GGA-PBE run on GaScZn3O6 in R3m finished: me* = 0.22 m0
GGA-PBEsol run on Sn2CoLi6 in P-62m finished: crystallographic density Dx = 3.659 g/cc, mean NN distance = 2.723 Å, unit-cell parameter a = 7.905 Å, c lattice constant = 2.835 Å, average Sn-site bond length (11 nearest neighbors) = 2.900 Å
GGA-PBE run on α-chromium sesquioxide (remark: doubtful) finished: me* = 3.50 m0
GGA-PBE run on TiZr2Pb3O9 in Amm2, under biaxial strain of -1.5% in the (001) plane finished: unit-cell parameter a = 4.031 Å, lattice constant b = 5.732 Å, c lattice constant = 18.18 Å, crystallographic density Dx = 7.876 g/cc, mean NN distance = 2.057 Å, minimum first-shell coordination distance d_min of Zr = 1.988 Å
HSE run on Na2S in Fm-3m finished: computed minimum direct energy gap = 3.681 eV
GGA-PBEsol run on YNi2Si2 in I4/mmm, +0.8% uniaxial strain along [100] finished: mean atomic volume = 14.6 Å^3/atom; vs experimental value: unstrained YNi2Si2 (I4/mmm): volume 14.97 Å³/atom (diffraction)
PBE0@PBE run on Rb5PI2 in P4/mmm, at 2 gigapascals finished: computed band gap = 2.38 eV
HSE06@PBE run on YKS2 in R-3m, [11-20] axis strained uniaxially by +0.5% finished: computed band gap = 3.41 eV; vs experimental value: YKS2 (R-3m): band gap 4.01 eV (doped, band edge in photoluminescence excitation)
GGA-PBEsol run on Sn2ZrBa3O9 in P4/mmm finished: hole eff. mass (directional harmonic avg.) = 1.798 m0
DFT-LDA run on SnSiC2 in P3m1 finished: enthalpy of formation = 0.42 eV/atom
DFT-LDA run on Ga2ScPO7 in Cm, +1.5% strain along the [010] axis, no transverse cell relaxation (remark: doubtful) finished: hole eff. mass (directional harmonic avg.) = 4.342 m0
GGA-PBE run on NaKO in F-43m, at 20 gigapascals finished: computed minimum direct energy gap = 3.483 eV
HSE03 run on ZnSeO4 in Pnma, on the lattice of ZnSO4 finished: computed minimum direct energy gap = 4.021 eV
SevenNet-l3i5 (machine-learned potential) run on Pt2Pd2GeSn in Pmmm finished: enthalpy of formation = -0.41 eV/atom
r²SCAN run on AgLuSe2 in P212121, [100] axis strained uniaxially by -1.2% finished: unit-cell parameter a = 4.096 Å, lattice constant b = 6.828 Å, c lattice constant = 13.64 Å, crystallographic density Dx = 7.676 g/cc, mean NN distance = 2.732 Å, minimum first-shell coordination distance d_min of Se = 2.705 Å; vs experimental value: unstrained AgLuSe2 (orthorhombic, AgErSe2 type, P212121): density 7.64 g/cm³ (X-ray density)
vdW-DF2 run on antifluorite dipotassium monoxide in Fm-3m finished: mean atomic volume = 23.1 Å^3/atom; vs experimental value: volume 22.22 Å³/atom (diffraction)
GGA-PBE run on Ca4RbAsO3 in P-6m2, [0001] axis strained uniaxially by -0.8% (remark: without LO-TO splitting) finished: ω_max(Γ) = 478 cm⁻¹
GGA-PBE run on Zr2Te3Se, two-dimensional structure finished: enthalpy of formation = -1.00 eV/atom
MACE-MPA-0 (machine-learned potential) run on GeSnS4 in I-4 finished: elastic stiffness constant C44 = 17.63 GPa, Poisson's ratio from the Hill-averaged bulk and shear moduli = 0.241, polycrystalline longitudinal sound velocity = 3.159 km s⁻¹, aggregate shear-wave velocity VS = 1.845 km s⁻¹, ΘD (elastic) = 202.4 K
GGA-PBE run on NbAlPbLaO6 in F-43m, under biaxial strain of -3% in the (001) plane finished: mean atomic volume = 12.0 Å^3/atom
GGA-PBE run on delafossite CoPdO2, [11-20] axis strained uniaxially by -1.2% finished: unit-cell parameter a = 2.862 Å, c lattice constant = 17.88 Å, crystallographic density Dx = 7.815 g/cc, mean NN distance = 1.933 Å, minimum first-shell coordination distance d_min of Pd = 2.013 Å, longest Pd–neighbour distance in the first coordination sphere = 2.013 Å; vs experimental value: unstrained CoPdO2 (delafossite 3R, R-3m): a = 2.831, c = 17.746 Å (hexagonal setting, powder X-ray diffraction)
DFT-LDA run on hexagonal GaTe in P63/mmc finished: mean atomic volume = 29.3 Å^3/atom; vs experimental value: GaTe (C2/m): volume 29.94 Å³/atom (diffraction)
PBE+rVV10L run on GePtS2Se2 in P3m1, under biaxial strain of +3% in the (0001) plane finished: computed band gap = 0.00 eV
r²SCAN run on RuCoGeSi in P4mm, under biaxial strain of -3% in the (110) plane finished: computed band gap = 0.00 eV
SevenNet-0 (machine-learned potential) run on Ge2HfZrO6 in P4mm finished: mean atomic volume = 14.2 Å^3/atom
DFT-LDA run on MoWN2 in P3m1, under biaxial strain of -3% in the (10-10) plane finished: E_strain = 26.90 meV per atom, average in-plane stress (tensile positive) = -9.807 GPa
GGA-PBEsol run on Cu3In2AlO6 in C2/m, +4.5% biaxial strain in the (010) plane, other dimensions held finished: mean NN distance = 1.980 Å, minimum first-shell coordination distance d_min of In = 2.202 Å, longest In–neighbour distance in the first coordination sphere = 2.269 Å
WC run on In4SbAs3 in P-43m, +3% biaxial strain in the (001) plane, other dimensions held finished: computed band gap = 0.00 eV
r²SCAN run on NbWCN in Pmm2, +2.25% shear strain between [001] and [010] finished: electronic DOS in a window of about ±0.2 eV centered on the Fermi energy = 0.105 states/eV per atom
PET-MAD-S 1.6 (machine-learned potential) run on rock-salt LaP in Fm-3m finished: mean atomic volume = 27.4 Å^3/atom; vs experimental value: volume 27.34 Å³/atom (diffraction)
GGA-PBEsol run on InCd2SbO2 in I4/mmm finished: electronic DOS in a window of about ±0.2 eV centered on the Fermi energy = 0.138 states/eV per atom
rSCAN run on Fe2Ni in Cmme (remark: doubtful: it includes the strain energy of another functional's geometry) finished: enthalpy of formation = 0.02 eV/atom